DFT results

compound	symmetry	system	functional	remark	result	experimental value
Gd2CoIr5Pt4	Immm	-	PBEsol+DMFT	-	largest long-lived d-shell local moment in the paramagnetic state 0.852 μB; largest instantaneous d-shell magnetic moment 1.636 μB; QP mass enhancement 1.348	-
scheelite-type barium tungstate	I41/a	+2% equibiaxial strain in (001)	r2SCAN meta-GGA	-	static dielectric constant ε0 9.0	unstrained BaWO4 (scheelite, I41/a): static permittivity = 8.1 (ceramic, microwave frequency)
Sn2InN	R-3m	-	HSE12s	-	theoretical bandgap energy 0.00 eV	-
KCoSe2	R3m	-	DFT (PBEsol)	-	effective mass of electrons 0.36 m_0	-
ordered ZnGe0.5Si0.5Sb1.5P0.5	P1	-	DFT-LDA	-	formation energy per atom 0.03 eV per atom	-
Ba2MgSeO6	Fm-3m	-	DFT (PBEsol)	-	modulus of rigidity (Hill average) 80.89 GPa; Hill Young's modulus EH 200.9 GPa; C11 203.9 GPa; C12 92.59 GPa; C44 104.0 GPa	-
ordered ZnS0.4Te0.6	Imm2	-	Stillinger-Weber (force field)	-	average volume per atom 24.9 Å3/atom	-
InGa2Al3As6	P3m1	-	HISS	-	theoretical bandgap energy 1.71 eV	-
Ga4BAs5	R3m	+1% [11-20] uniaxial strain	r2SCAN meta-GGA	-	c 47.80 Å; crystal density 5.235 g/cc; average nearest-neighbour interatomic distance 2.334 Å; shortest Ga–X distance (X in the first shell) 2.411 Å; longest Ga bond length in the first coordination shell 2.451 Å; strain averaged over the two transverse directions -0.220 %	-
YLuH4	P4/mmm	1 + 1 superlattice	rMS-RPBEl	-	formation energy per atom -0.64 eV per atom	-
LiCuS	Cmcm	-	HSE12s	-	highest Γ-point phonon frequency of the simulation cell 362.4 cm⁻¹	-
La2Al2Se	R-3m	-	PET-MAD-S 1.6 (machine-learned potential)	-	modulus of rigidity (Hill average) 33.99 GPa; Hill Young's modulus EH 86.05 GPa; C11 112.2 GPa; C12 38.43 GPa; C13 41.26 GPa; C33 87.92 GPa	-
LaTi2PdRh	I4mm	-	vdW-DF-cx	-	average volume per atom 19.9 Å3/atom	-
ScAlRh2	Fm-3m	-	r2SCAN meta-GGA	-	DOS near EF (about ±0.2 eV) 0.125 states/eV per atom	-
NaScIn2Cl6	R3	-	DD-PBE0	-	theoretical direct band gap 5.107 eV	-
Ta2Mo	P-3m1	-	HSE06 hybrid DFT	-	formation energy per atom -0.11 eV per atom	-
TaOsRh2	P4/mmm	-	HSE06 hybrid DFT	doubtful: differences from other cells or methods may come from unequal k-meshes, smearings or other settings	lowest optical-branch frequency at the BZ center (negative for an imaginary mode) 132.4 cm⁻¹	-
MnRu2Al	R-3m	-	r2SCAN meta-GGA	-	average volume per atom 13.1 Å3/atom	-
K2NaZnF6	I4/m	-	r2SCAN meta-GGA	doubtful	average volume per atom 14.1 Å3/atom	-
Ba2NiLi	R3m	-	MVS	-	DOS near EF (about ±0.2 eV) 1.012 states/eV per atom; Fermi-surface average of vF 2.618 10⁵ m/s	-
silica	P6322	-	PET-OMAD-S (machine-learned potential)	-	average volume per atom 16.0 Å3/atom	SiO2 (P3221): volume = 12.56 Å³/atom (diffraction)
zinc metasilicate	R-3c	-	DFT (PBEsol)	-	effective mass of electrons 0.31 m_0	-
CaScTiPt2	I-4m2	-	DFT (PBEsol)	-	lowest optical-branch frequency at the BZ center (negative for an imaginary mode) 96.97 cm⁻¹; phonon-induced electrical resistivity parallel to the basal plane at 300 K 46.28 micro-ohm cm; c-axis ρe-ph at 300 K 53.04 micro-ohm cm; electron-phonon coupling constant λ 0.355; electron MFP at 300 K 4.029 nm	-
LaTaSi	P4/nmm	fixed LaZrSi cell	DFT (PBEsol)	-	DOS near EF (about ±0.2 eV) 0.877 states/eV per atom; direction-averaged ωp 2.666 eV; intraband plasma frequency ωp (E ∥ ab) 2.910 eV; c-axis unscreened plasma energy 2.096 eV; ⟨ρλ⟩ (orientational average) 23.27 10⁻¹⁶ Ω m²; ρ0λ within the basal plane 20.02 10⁻¹⁶ Ω m²	-